* Mn5Pd6Sn (space group P2/m): r2SCAN formation energy -0.51 eV/atom
* tetragonal Ba2Ag3ZnAl4 (space group P-4m2): r2SCAN formation energy -0.21 eV/atom
* tetragonal Y3Rh2In (space group P4/mmm): r2SCAN formation energy -0.79 eV/atom
* orthorhombic FeAsO4 (space group Imma): r2SCAN+U formation energy -1.53 eV/atom [expt.: FeAsO4 (P21/c): formation enthalpy -899 kJ/mol (298.15 K, calorimetry)]
* TiV6Fe2 (space group C2/m): r2SCAN formation energy -0.06 eV/atom
* tetragonal Ti5Sb8 (space group I4_122): r2SCAN formation energy -0.44 eV/atom
* monoclinic Sc6Si2PSe3 (space group C2/m): r2SCAN formation energy -1.51 eV/atom
* Y6Sb2As3Te (space group C2/m): r2SCAN+rVV10 formation energy -1.67 eV/atom
* orthorhombic Sc3Cu6Ga5 (space group Immm): r2SCAN formation energy -0.42 eV/atom
* Ba8BiSb3Br4 (space group R-3m): r2SCAN+rVV10 formation energy -1.77 eV/atom
* TiNbPd4 (space group Pmmm): r2SCAN formation energy -0.53 eV/atom
* trigonal C10H8N4S (space group P3_221): r2SCAN+rVV10 formation energy 0.08 eV/atom
* monoclinic Y6RuSe5 (space group C2/m): r2SCAN formation energy -1.77 eV/atom
* trigonal FrW3Cl9 (space group P-3): r2SCAN+U+rVV10 formation energy -1.13 eV/atom
* rhombohedral Na3CrV3S8 (space group R3m): r2SCAN formation energy -1.25 eV/atom
* monoclinic LaTeO4F (space group C2/m): r2SCAN formation energy -2.27 eV/atom